First-principles data

formula & space group & system & method & remark & mean atomic volume [Å³/atom] & experiment \\
\hline
AgBSe2 & I-42d, #122 & - & r²SCAN & - & 19 & - \\
KCoO2 & P4/nmm, #129 & -1% biaxial strain in the (001) plane & PBEsol & not the ground state & 14 & unstrained KCoO2 (P4/nmm): volume = 14.36 Å³/atom (diffraction) \\